First-principles data

formula & space group & system & method & remark & result & experiment \\
\hline
Zn6VO4(PO4)3 & P1 & temperature: 300 & Boltzmann equation in r2SCAN & - & orientation-averaged phonon thermal conductivity at room temperature from r²SCAN Boltzmann transport calculations 0.97 W/mK; κ_lat along the lowest-conductivity axis (T = 300 K, r²SCAN) 0.76 W/mK; lattice thermal conductivity anisotropy ratio κ_max/κ_min at room temperature (BTE, r2SCAN) 1.61; mean ratio of phonon line width to phonon frequency at room temperature (DFT-BTE, r2SCAN) 7.55 %; wave-like tunneling fraction of the lattice thermal conductivity at room temperature from the Boltzmann transport equation with r2SCAN 50.62 % & - \\
ordered Hg0.2Cd0.8S & I-4m2 & temperature: 300 & Boltzmann equation in r2SCAN & - & orientation-averaged phonon thermal conductivity at room temperature from r²SCAN Boltzmann transport calculations 2.35 W/mK; κ_lat along the lowest-conductivity axis (T = 300 K, r²SCAN) 1.34 W/mK; ratio of the largest to the smallest principal lattice thermal conductivity at room temperature calculated with r2SCAN 2.13; mean relative phonon linewidth at room temperature (r2SCAN) 2.2 %; wave-like tunneling fraction of the lattice thermal conductivity at room temperature from the Boltzmann transport equation with r2SCAN 4.94 % & - \\
Sc2GeTe4 & C2/m & temperature: 300 & Boltzmann equation in r2SCAN & - & orientation-averaged phonon thermal conductivity at room temperature from r²SCAN Boltzmann transport calculations 0.97 W/mK; κ_lat along the lowest-conductivity axis (T = 300 K, r²SCAN) 0.70 W/mK; lattice thermal conductivity anisotropy ratio κ_max/κ_min at room temperature (BTE, r2SCAN) 1.81; mean ratio of phonon line width to phonon frequency at room temperature (DFT-BTE, r2SCAN) 7.60 %; wave-like tunneling fraction of the lattice thermal conductivity at room temperature from the Boltzmann transport equation with r2SCAN 21.10 % & - \\
Cd2ZnSe3 & Cmc2_1 & temperature: 300 & Boltzmann equation in r2SCAN+rVV10 & - & orientation-averaged phonon thermal conductivity at room temperature from r²SCAN Boltzmann transport calculations 4.49 W/mK; worst-direction phonon thermal conductivity kph at room temperature (Boltzmann transport, r2SCAN) 4.30 W/mK; lattice thermal conductivity anisotropy ratio κ_max/κ_min at room temperature (BTE, r2SCAN) 1.08; mean ratio of phonon line width to phonon frequency at room temperature (DFT-BTE, r2SCAN) 2.30 %; wave-like tunneling fraction of the lattice thermal conductivity at room temperature from the Boltzmann transport equation with r2SCAN 2.50 % & Cd2ZnSe3 (alloy, P63mc): thermal conductivity = 2.449 W/(m K) (295 K, photopyroelectric diffusivity and effusivity) \\
rhombohedral AlF3 & - & temperature: 300, grain: 20 & Boltzmann equation in r2SCAN & - & orientation-averaged phonon thermal conductivity at room temperature from r²SCAN Boltzmann transport calculations 20.66 W/mK; worst-direction phonon thermal conductivity kph at room temperature (Boltzmann transport, r2SCAN) 18.24 W/mK; lattice thermal conductivity anisotropy ratio κ_max/κ_min at room temperature (BTE, r2SCAN) 1.40; mean ratio of phonon line width to phonon frequency at room temperature (DFT-BTE, r2SCAN) 1.04 %; wave-like tunneling fraction of the lattice thermal conductivity at room temperature from the Boltzmann transport equation with r2SCAN 2.57 %; mean phonon thermal conductivity κph at room temperature and 20 nm grain size calculated with the r2SCAN functional 11.49 W/mK & AlF3 (phase not stated): thermal conductivity = 0.31 W/(m K) (cross-plane, 0.194-0.544 um film on sapphire) \\
MgBe2Se3 & Cmc2_1 & temperature: 300 & Boltzmann equation in r2SCAN & - & orientation-averaged phonon thermal conductivity at room temperature from r²SCAN Boltzmann transport calculations 20.16 W/mK; worst-direction phonon thermal conductivity kph at room temperature (Boltzmann transport, r2SCAN) 18.37 W/mK; lattice thermal conductivity anisotropy ratio κ_max/κ_min at room temperature (BTE, r2SCAN) 1.15; mean relative phonon linewidth at room temperature (r2SCAN) 0.6 %; relative coherence contribution to the lattice thermal conductivity at room temperature (r2SCAN) 0.62 % & - \\
Ba3InN & Amm2 & temperature: 300 & Boltzmann equation in r2SCAN & without scattering by electrons or spins; metallic, and in good metals electrons carry most of the heat; the lattice part leaves out scattering by electrons, so may be too high & orientation-averaged phonon thermal conductivity at room temperature from r²SCAN Boltzmann transport calculations 1.00 W/mK; κ_lat along the lowest-conductivity axis (T = 300 K, r²SCAN) 0.92 W/mK; ratio of the largest to the smallest principal lattice thermal conductivity at room temperature calculated with r2SCAN 1.22 & - \\
MnIrO4 & Cmmm & temperature: 300 & Boltzmann equation in r2SCAN & without scattering by electrons or spins; metallic, and in good metals electrons carry most of the heat; the lattice part leaves out scattering by electrons, so may be too high & orientation-averaged phonon thermal conductivity at room temperature from r²SCAN Boltzmann transport calculations 40.91 W/mK; worst-direction phonon thermal conductivity kph at room temperature (Boltzmann transport, r2SCAN) 28.17 W/mK; lattice thermal conductivity anisotropy ratio κ_max/κ_min at room temperature (BTE, r2SCAN) 2.17 & - \\
Ge2Te3 & C2/m & temperature: 300 & Boltzmann equation in r2SCAN+rVV10 & - & orientation-averaged phonon thermal conductivity at room temperature from r²SCAN Boltzmann transport calculations 0.64 W/mK; worst-direction phonon thermal conductivity kph at room temperature (Boltzmann transport, r2SCAN) 0.34 W/mK; lattice thermal conductivity anisotropy ratio κ_max/κ_min at room temperature (BTE, r2SCAN) 2.57; mean relative phonon linewidth at room temperature (r2SCAN) 2.4 %; relative coherence contribution to the lattice thermal conductivity at room temperature (r2SCAN) 11.07 % & - \\
zincblende GaP & F-43m & temperature: 300, grain: 1 & Boltzmann equation in r2SCAN & - & orientation-averaged phonon thermal conductivity at room temperature from r²SCAN Boltzmann transport calculations 102.07 W/mK; worst-direction phonon thermal conductivity kph at room temperature (Boltzmann transport, r2SCAN) 102.07 W/mK; lattice thermal conductivity anisotropy ratio κ_max/κ_min at room temperature (BTE, r2SCAN) 1.00; mean ratio of phonon line width to phonon frequency at room temperature (DFT-BTE, r2SCAN) 0.59 %; wave-like tunneling fraction of the lattice thermal conductivity at room temperature from the Boltzmann transport equation with r2SCAN 0.39 %; κl,avg at room temperature and grain size d = 1 nm from r²SCAN Boltzmann transport calculations 0.770 W/mK & thermal conductivity = 110 W/(m K) (298 K, undoped) \\
ordered Mg0.75Hg0.25Te & I-42m & temperature: 300 & Boltzmann equation in r2SCAN+rVV10 & - & orientation-averaged phonon thermal conductivity at room temperature from r²SCAN Boltzmann transport calculations 1.90 W/mK; worst-direction phonon thermal conductivity kph at room temperature (Boltzmann transport, r2SCAN) 1.78 W/mK; lattice thermal conductivity anisotropy ratio κ_max/κ_min at room temperature (BTE, r2SCAN) 1.10; mean ratio of phonon line width to phonon frequency at room temperature (DFT-BTE, r2SCAN) 1.91 %; wave-like tunneling fraction of the lattice thermal conductivity at room temperature from the Boltzmann transport equation with r2SCAN 4.12 % & - \\
ordered MgSe0.5S0.5 & R-3m & temperature: 300 & Boltzmann equation in r2SCAN+rVV10 & - & orientation-averaged phonon thermal conductivity at room temperature from r²SCAN Boltzmann transport calculations 6.04 W/mK; worst-direction phonon thermal conductivity kph at room temperature (Boltzmann transport, r2SCAN) 6.01 W/mK; lattice thermal conductivity anisotropy ratio κ_max/κ_min at room temperature (BTE, r2SCAN) 1.01; mean ratio of phonon line width to phonon frequency at room temperature (DFT-BTE, r2SCAN) 2.01 %; wave-like tunneling fraction of the lattice thermal conductivity at room temperature from the Boltzmann transport equation with r2SCAN 3.29 % & - \\